Calculated properties

Within r2SCAN+D3(BJ)+SOC, hexagonal NbB2 (under +3.6% shear between [11-20] and [0001]) is found to have a near-Fermi-level density of states (DOS, window half-width ≈ 0.2 eV) of 0.320 states/eV per atom, a mean Fermi velocity ⟨vF⟩ of 8.616 10⁵ m/s, a ΔE vs. the undeformed cell of 9.023 meV/atom and a shear stress τ of 8.665 GPa.

Within r2SCAN+D3(BJ), Sb4S5 (P21) (3 GPa) is found to have an a-axis length of 6.621 Å, a lattice constant b of 11.51 Å, a c-axis lattice parameter of 6.532 Å, a density of 4.749 g/cc, a mean nearest-neighbor separation of 2.436 Å and a minimum distance from Sb to its nearest neighbors of 2.418 Å.

Al2CaC2 (P-3m1) was studied in LDA, where its theoretical band gap Eg equals 0.75 eV.

Experimentally, unstrained FeSrO3 (perovskite, Pm-3m) has a density of 5.488 g/cm³ (from unit-cell volume). Within r²SCAN, cubic perovskite FeSrO3 (under uniaxial strain of +1.5% in the [001] direction) is found to have a density of 5.633 g/cc, a mean nearest-neighbor separation of 2.071 Å, a minimum distance from Fe to its nearest neighbors of 1.906 Å, a maximum first-shell Fe–neighbour separation r_max of 1.942 Å and a ⟨ε⊥⟩ of -0.418 %.

Within optB88-vdW, AlGaO3 (P21/m) is found to have an atomic volume of 11.2 Å^3/atom.

AuCsS (Cmcm) was studied in vdW-DF3-opt2, where its atomic volume equals 32.5 Å^3/atom.

Al4N3As (P3m1) (3 GPa) was studied in TM, where its atomic volume equals 12.7 Å^3/atom.

Fe3MnCo4 (Im-3m) was studied in r²SCAN, where its magnetic moment equals 2.36 μB per atom.

ordered Sc0.5Al0.5N (P3m1) (under uniaxial strain of -2.25% in the [11-20] direction) was studied in r²SCAN (remark: without LO-TO splitting), where its top zone-centre optical mode equals 698 cm-1.

Within r²SCAN, Sn4AuCu3Sb4 (P-43m) is found to have a formation energy of 0.10 eV per atom.

ordered Sr0.75Ca0.25Se (Cmmm) was studied in HSE06, where its formation energy equals -2.24 eV per atom.

As measured, unstrained AlAgSe2 (I-42d) has a volume of 23.83 Å³/atom (diffraction). Within r²SCAN, chalcopyrite AlAgSe2 (under uniaxial strain of +2% in the [100] direction) is found to have an atomic volume of 24.7 Å^3/atom.

MgCd3S3Te (Pmn21) (on the lattice of MgHg3S3Te) was studied in r²SCAN, where its lowest zone-center optical phonon frequency (negative if imaginary) equals 37.15 cm-1.

Within r²SCAN, HgCdSeTe (Pm) is found to have a lowest zone-center optical phonon frequency (negative if imaginary) of 17.62 cm-1.

Hg3SbAs2P3 (Cm) was studied in vdW-DF3-opt2 (remark: doubtful: it includes the strain energy of another functional's geometry), where its formation energy equals 0.09 eV per atom.

WMoTi4C4 (Pm) was studied in r²SCAN (remark: without LO-TO splitting), where its top zone-centre optical mode equals 711 cm-1.

Within r²SCAN, YCa2S3 (P-3m1) is found to have an atomic volume of 22.2 Å^3/atom.

Zn4SSe3 (P-4m2) was studied in PET-MAD-S 1.6 (machine-learned potential), where its atomic volume equals 21.9 Å^3/atom.

Experimentally, unstrained NiSi2 (Fm-3m) has a plasma energy of 4.6 eV (Drude fit to optical constants). CaF2-type NiSi2 ((001) biaxial strain, ε = +1%) was studied in LDA, where its near-Fermi-level density of states (DOS, window half-width ≈ 0.2 eV) equals 0.294 states/eV per atom, its mean Fermi velocity ⟨vF⟩ equals 6.680 10⁵ m/s, its direction-averaged Drude plasma frequency equals 5.673 eV, its ħω_p,ab equals 5.757 eV, its ωp ∥ c equals 5.502 eV and its orientationally averaged ρλ figure of merit equals 12.41 10⁻¹⁶ Ω m².

Within TM, AgPtW (P4/nmm) ((001) biaxial strain, ε = -2.4%) is found to have an atomic volume of 15.4 Å^3/atom.

Zn2SnCdTe4 (I-4) (+1.5% axial strain along [001] at fixed cross-section) was studied in PET-OMat-S (machine-learned potential), where its lowest zone-center optical phonon frequency (negative if imaginary) equals 47.47 cm-1.

Within N12, IrAuSe2 (R-3m) is found to have an effective mass of electrons of 0.29 m0.

ordered GaAs0.5Sb0.5 (P-4m2) ((001) biaxial strain, ε = +0.75%) was studied in PET-OMAD-S+D3(BJ) (machine-learned potential), where its ΔE vs. the undeformed cell equals 0.684 meV/atom and its ⟨σ∥⟩ (tension positive) equals 0.591 GPa.

ordered GaP0.2Sb0.8 (Imm2) (keeping the In5PSb4 lattice) was studied in HSE06, where its theoretical band gap Eg equals 0.00 eV.